- LiNbCl6 (lithium niobium chloride) (R-3), -1.6% [0001] uniaxial strain: vdW-DF volume 25.1 Å³/atom
- HfNbTi2O8 (hafnium niobium titanium oxide) (Cmm2), external pressure of 2.5 GPa: PBEsol volume 11.1 Å³/atom
- ZrSnO4 (zirconium tin oxide) (P-4m2): PBE volume 11.7 Å³/atom
- AuAlO2 (P3m1): PBE+D3(BJ) volume 12.7 Å³/atom
- Cr3SnO8 (C2/m): LDA volume 9.7 Å³/atom
- CuCoNi2Al4 intermetallic (Pmmm), -1% [010] uniaxial strain: PBEsol volume 11.9 Å³/atom
- Cs2LiInBr6 (cesium lithium indium bromide) (P4/mmm), P4/mmm configuration, 33% heteroatomic pairs: PET-MAD-S 1.6 (machine-learned potential) volume 33.8 Å³/atom
- TiO2 (titanium oxide) (P6222): PBEsol volume 19.7 Å³/atom; vs measured: TiO2 (P42/mnm): volume 10.41 Å³/atom (diffraction)
- 1T-HfSe2 (P-3m1), at 2 GPa: r²SCAN+rVV10 volume 23.9 Å³/atom
- MgZn7O8 (magnesium zinc oxide) (Cm), +1% [100] uniaxial strain: rigid-ion Morse (force field) volume 11.7 Å³/atom
- ZnTe (F-43m): revPBE+D3(BJ) volume 27.6 Å³/atom; vs measured: volume 28.08 Å³/atom (diffraction)
- Au3NiCu4Sn4 intermetallic (Amm2): SevenNet-l3i5 (machine-learned potential) volume 18.0 Å³/atom
- rock-salt NaI, -4.5% [111] uniaxial strain: MACE-MPA-0 (machine-learned potential) volume 34.3 Å³/atom; vs measured: unstrained NaI (Fm-3m): volume 33.90 Å³/atom (diffraction)
- RhCo7 intermetallic (C2/m), +1% [001] uniaxial strain: PET-OMat-S (machine-learned potential) volume 11.4 Å³/atom
- BeMg3Hg3Se7 (beryllium magnesium mercury selenide) (R3m): PBEsol+D3(BJ) volume 25.6 Å³/atom
- LiSrLaHf3O9 (P3m1): PBE volume 14.2 Å³/atom